[r2SCAN meta-GGA] rhombohedral Sr-Ni-Cu-Ga compound SrNiCuGa (space group R3m, no. 160), Li atom occupying a Cu lattice site, sublattice concentration 1/8: lattice constant a = 4.201 Å, lattice constant c = 15.77 Å, mean distance from the doped site to its 6 nearest neighbours = 2.516 Å, change in volume per atom = 0.418 %
[r2SCAN meta-GGA] hexagonal La₃CSb (space group P6₃/mmc, no. 194): lattice constant a = 7.098 Å, lattice constant c = 6.248 Å
[r2SCAN meta-GGA] monoclinic indium aluminum arsenide (In₂Al₅As₇) (space group Cm, no. 8): lattice constant a = 13.58 Å, lattice constant b = 4.096 Å, lattice constant c = 12.29 Å
[r2SCAN meta-GGA] hexagonal Nb₂BGe (space group P6₃/mmc, no. 194), Zn atom occupying a Ge lattice site, sublattice concentration 1/8: lattice constant a = 3.251 Å, lattice constant c = 13.02 Å, mean distance from the doped site to its 6 nearest neighbours = 2.765 Å, change in volume per atom = 0.083 %
[r2SCAN meta-GGA] monoclinic Nb-W-Mo compound NbW₄Mo (space group C2/m, no. 12), Ta atom occupying a W lattice site (next to 2 Mo, 1 Nb and 5 W), sublattice concentration 1/24: lattice constant a = 9.542 Å, lattice constant b = 4.520 Å, lattice constant c = 5.501 Å, mean distance from the doped site to its 8 nearest neighbours = 2.785 Å, change in volume per atom = 0.341 %
[r2SCAN meta-GGA] trigonal W₂MoSiC₄ (space group P3m1, no. 156): lattice constant a = 3.129 Å, lattice constant c = 11.44 Å
[DFT (PBEsol)] orthorhombic La₂OSe₂ (space group Ibam, no. 72), Te atom occupying a Se lattice site, sublattice concentration 1/12: lattice constant a = 6.498 Å, lattice constant b = 12.16 Å, lattice constant c = 6.031 Å, mean distance from the doped site to its 7 nearest neighbours = 3.216 Å, change in volume per atom = 1.354 %
[DFT (PBEsol)] trigonal Ru-Co compound Ru₂Co₃ (space group P3m1, no. 156): lattice constant a = 2.597 Å, lattice constant c = 20.09 Å
[r2SCAN meta-GGA] MgCd2Te3 (space group Cc), Ga substituting for Cd (site 2 of 2), 1 in 12: lattice constant a = 7.984 Å, lattice constant b = 13.85 Å, lattice constant c = 8.001 Å, mean distance from the doped site to its 4 nearest neighbours = 2.801 Å, change in volume per atom = 0.001 %
[r2SCAN meta-GGA] trigonal Yb-Pd-Tl compound YbPdTl (space group P31m, no. 157), Hf atom occupying an Yb lattice site, sublattice concentration 1/9 (remark: doubtful): lattice constant a = 7.785 Å
[r2SCAN meta-GGA] Sc2GaAl2N5 (space group Imm2): lattice constant a = 3.245 Å, lattice constant b = 3.246 Å, lattice constant c = 23.08 Å
[HSE06 hybrid DFT] MgLa2HfO6 (space group P21/c), N substituting for O (site 1 of 3), 1 in 24: lattice constant a = 5.660 Å, lattice constant b = 5.792 Å, lattice constant c = 9.816 Å, mean distance from the doped site to its 2 nearest neighbours = 2.151 Å, change in volume per atom = 0.462 %
[r2SCAN meta-GGA] rhombohedral cesium sodium vanadium fluoride (Cs₂NaVF₆) (space group R3̄m, no. 166), Pb atom occupying a vanadium lattice site (site 1 of 2), sublattice concentration 1/4: lattice constant a = 6.386 Å, lattice constant c = 31.61 Å, mean distance from the doped site to its 6 nearest neighbours = 2.405 Å, change in volume per atom = 8.515 %
[r2SCAN+rVV10] W2O3I4 (space group C2/m): lattice constant a = 15.05 Å, lattice constant b = 7.511 Å, lattice constant c = 9.348 Å, density = 6.602 g/cm³, mean distance to the nearest neighbour = 2.266 Å, β of the conventional cell = 118.5 ° [observed: b = 7.488 Å (single crystal, 100 K, single-crystal X-ray diffraction, on the paper's own axes)]
[r2SCAN meta-GGA] PtNi3GeSi3 (space group R3), Al substituting for Ge, 1 in 4: lattice constant a = 6.485 Å, lattice constant c = 8.125 Å, mean distance from the doped site to its 13 nearest neighbours = 2.650 Å, change in volume per atom = -0.712 %
[DFT (PBEsol)] tetragonal Co-Pt compound Co₃Pt (space group I4/mmm, no. 139): lattice constant a = 3.607 Å, lattice constant c = 14.43 Å, density = 13.15 g/cm³, mean distance to the nearest neighbour = 2.549 Å, shortest distance between two atoms = 2.549 Å
[r2SCAN meta-GGA] rhombohedral Ba-Pt-Cu-Ga compound BaPt₂CuGa₄ (space group R3̄m, no. 166): lattice constant a = 4.295 Å, lattice constant c = 28.92 Å
[r2SCAN meta-GGA] monoclinic Ga₃Al₃AsSb₅ (space group Pm, no. 6): lattice constant a = 7.449 Å, lattice constant b = 4.298 Å, lattice constant c = 10.52 Å
[r2SCAN meta-GGA] Au3Ag2In3 (space group P63/mcm): lattice constant a = 8.102 Å, lattice constant c = 5.782 Å
[r2SCAN meta-GGA] hexagonal zirconium lead telluride (Zr₅Pb₃Te) (space group P6₃/mcm, no. 193), Ta atom occupying a Zr lattice site (8-fold site), sublattice concentration 1/20: lattice constant a = 8.834 Å, lattice constant c = 6.159 Å, mean distance from the doped site to its 8 nearest neighbours = 3.095 Å, change in volume per atom = -0.742 %
[r2SCAN meta-GGA] YRh4CuGa2 (space group P4/mmm), Sn substituting for Ga (14-fold site), 1 in 8: lattice constant a = 4.364 Å, lattice constant c = 6.247 Å, mean distance from the doped site to its 14 nearest neighbours = 2.937 Å, change in volume per atom = 1.190 %
[r2SCAN meta-GGA] monoclinic Mg-Sc-Ni compound MgSc₃Ni₈ (space group Cm, no. 8), Co atom occupying a Ni lattice site (site 1 of 4), sublattice concentration 1/24: lattice constant a = 8.366 Å, lattice constant b = 4.831 Å, lattice constant c = 8.346 Å, mean distance from the doped site to its 6 nearest neighbours = 2.401 Å, change in volume per atom = 0.246 %
[DFT (PBEsol)] tetragonal W₅Ge₄Si₆ (space group I4mm, no. 107): lattice constant a = 3.245 Å, lattice constant c = 39.82 Å
[r2SCAN meta-GGA] NaCl-type SnSe, Nb atom occupying a Sn lattice site, sublattice concentration 1/16: lattice constant a = 5.991 Å, mean distance from the doped site to its 6 nearest neighbours = 2.822 Å, change in volume per atom = -1.565 %